DFT results

| crystal | space group | theory | remark | heat of formation [eV atom⁻¹] | experimental value |
|---|---|---|---|---|---|
| Tm6MnGe2S14 | P3 | PBE | - | -1.8 | - |
| zirconium titanate (ZrTiO4) | Pnc2 | PBEsol | - | -3.3 | ZrTiO4 (alloy, Pbcn): formation enthalpy -2024 kJ/mol (298.15 K, oxide-melt solution calorimetry) |
| Si2GeO6 | C222 | PW91 | doubtful: it includes the strain energy of another functional's geometry | -2.3 | - |
| Cu2TiSnO6 | R3 | PBEsol | - | -1.6 | - |